According to r2SCAN, Lu2NS (P63/mmc) has an elastic shear modulus of 100 GPa and a Young's modulus of elasticity of 242 GPa.

At the r2SCAN+U level, perovskite CaMnO3 (Pnma) shows an elastic shear modulus of 114 GPa and a Young's modulus of elasticity of 287 GPa.

According to r2SCAN, Y7In3N2 (Cmmm) has an elastic shear modulus of 52 GPa and a Young's modulus of elasticity of 128 GPa.

According to r2SCAN, PdSbSe (P213) has an elastic shear modulus of 36 GPa and a Young's modulus of elasticity of 95 GPa.

According to r2SCAN, Ca7Sn3N2 (Cmmm) has an elastic shear modulus of 42 GPa and a Young's modulus of elasticity of 98 GPa.

At the r2SCAN+U level, Hg2WO4 (C2/c) shows an elastic shear modulus of 20 GPa and a Young's modulus of elasticity of 53 GPa.

According to r2SCAN+U, LuV2O6 (P-1) has an elastic shear modulus of 68 GPa and a Young's modulus of elasticity of 168 GPa.

According to r2SCAN, Mn2CrO6 (P-31m) has an elastic shear modulus of 147 GPa and a Young's modulus of elasticity of 366 GPa.

At the r2SCAN level, Ge3SiO8 (P3221) shows an elastic shear modulus of 31 GPa and a Young's modulus of elasticity of 75 GPa.

According to r2SCAN, TiIrBe2 (Fm-3m) has an elastic shear modulus of 71 GPa and a Young's modulus of elasticity of 191 GPa.

According to r2SCAN+rVV10, Pm2O3 (Ia-3) has an elastic shear modulus of 55 GPa and a Young's modulus of elasticity of 145 GPa.

At the r2SCAN level, Sc2CoIn (Fm-3m) shows an elastic shear modulus of 47 GPa and a Young's modulus of elasticity of 120 GPa.

According to LDA, B20 FeSi has an elastic shear modulus of 158 GPa and a Young's modulus of elasticity of 391 GPa. As measured, FeSi (P213) has a shear modulus of 116.5 GPa (ultrasonic interferometry with synchrotron X-rays) and a Young's modulus of 310 GPa.

At the r2SCAN level, Zr8O3N (P2/m) shows an elastic shear modulus of 99 GPa and a Young's modulus of elasticity of 248 GPa.

At the r2SCAN level, LuMoSi (Pnma) shows an elastic shear modulus of 87 GPa and a Young's modulus of elasticity of 216 GPa.

At the r2SCAN level, Mn3Ni5 (Cmmm) shows an elastic shear modulus of 95 GPa and a Young's modulus of elasticity of 241 GPa.

At the r2SCAN+U level, elpasolite K2NaCrF6 shows an elastic shear modulus of 31 GPa and a Young's modulus of elasticity of 78 GPa.

At the r2SCAN level, GdCo12B6 (R-3m) shows an elastic shear modulus of 120 GPa and a Young's modulus of elasticity of 303 GPa.

According to r2SCAN, ordered Hf0.75Zr0.25 (P63/mmc) has an elastic shear modulus of 56 GPa and a Young's modulus of elasticity of 143 GPa.

According to r2SCAN, Ho3PS2 (Immm) has an elastic shear modulus of 63 GPa and a Young's modulus of elasticity of 156 GPa.

According to r2SCAN+rVV10, MoRuBe (Ima2) has an elastic shear modulus of 145 GPa and a Young's modulus of elasticity of 368 GPa.

At the r2SCAN level, Pd2MnSn (Fm-3m) shows an elastic shear modulus of 36 GPa and a Young's modulus of elasticity of 99 GPa.

At the r2SCAN+U level, CuMn2O5 (C2/c) shows an elastic shear modulus of 99 GPa and a Young's modulus of elasticity of 253 GPa.

At the r2SCAN+U level, NiAsO3 (P-1) shows an elastic shear modulus of 53 GPa and a Young's modulus of elasticity of 135 GPa.

According to r2SCAN, CsCu2TaSe4 (Ama2) has an elastic shear modulus of 10 GPa and a Young's modulus of elasticity of 26 GPa.

According to r2SCAN, Mn2As (P4/nmm) has an elastic shear modulus of 32 GPa and a Young's modulus of elasticity of 83 GPa.

At the r2SCAN+rVV10 level, V8O (P-1) shows an elastic shear modulus of 69 GPa and a Young's modulus of elasticity of 188 GPa.

At the r2SCAN level, CrB-type NbB shows an elastic shear modulus of 210 GPa and a Young's modulus of elasticity of 502 GPa.

At the r2SCAN level, LaCu2Sb2 (P4/nmm) shows an elastic shear modulus of 26 GPa and a Young's modulus of elasticity of 71 GPa.

At the r2SCAN level, scheelite-type CaMoO4 (I41/a) shows an elastic shear modulus of 41 GPa and a Young's modulus of elasticity of 105 GPa. Measurements on it find a shear modulus of 40 GPa and a Young's modulus of 103 GPa.

According to r2SCAN, ordered TiGe0.25Si1.75 (I212121) has an elastic shear modulus of 118 GPa and a Young's modulus of elasticity of 279 GPa.

According to r2SCAN, Mg14AlBi (P-6m2) has an elastic shear modulus of 19 GPa and a Young's modulus of elasticity of 49 GPa.